First-principles data

* MnPt2Al (Fm-3m, #225): rSCAN computed VBM–CBM gap 0.00 eV
* ZrGeSi2O8 (C2/m, #12), under 6 GPa pressure: HSE06@PBE computed VBM–CBM gap 5.22 eV
* NiFe (R-3m), +0.5% biaxial strain in the (0001) plane: DFT (r2SCAN) computed VBM–CBM gap 0.00 eV
* Al2AsSb (R3m), +2% uniaxial strain along [11-20]: PBE0 computed VBM–CBM gap 1.58 eV
* Cd2As3I (C2/c), +4.5% biaxial strain in the (001) plane: hybrid DFT (HSE06) computed VBM–CBM gap 1.15 eV
* ferroelectric lithium niobate, R3c before relaxation: HSE06@PBE computed VBM–CBM gap 5.46 eV [lab value: band gap = 3.97 eV (optical absorption edge)]
* SrPbZr2O6 (Pmm2), +1.5% uniaxial strain along [010]: DFT (PBEsol) computed VBM–CBM gap 3.28 eV
* CuBiNH (R3m): LDA (VWN) (remark: doubtful: the gap is so narrow that the bands may be crossed or inverted) computed VBM–CBM gap 0.09 eV